Computed values

Ba2B6O9(OH)4 (P21)
functional: HSEsol
lattice parameter along the a axis: 6.766 Å
unit cell dimension b: 8.649 Å
length of lattice vector c: 8.402 Å
beta: 100.81 degrees

MnP-type CoP
functional: vdW-DF3-opt2
lattice parameter along the a axis: 5.052 Å
unit cell dimension b: 3.260 Å
length of lattice vector c: 5.516 Å
experimental value: a = 5.08, b = 3.28, c = 5.59 Å (powder X-ray diffraction, on the paper's own axes)

orthorhombic In2Te3 (Imm2)
functional: DFT-PBEsol
lattice parameter along the a axis: 4.362 Å
unit cell dimension b: 13.046 Å
length of lattice vector c: 6.158 Å

hexagonal Sn5Ba (P6/mmm)
functional: optB88-vdW
lattice parameter along the a axis: 5.463 Å
length of lattice vector c: 7.138 Å
experimental value: a = 5.368, c = 7.097 Å (hexagonal, AlB2-derived variant, 300 K, powder x-ray diffraction with Si internal standard)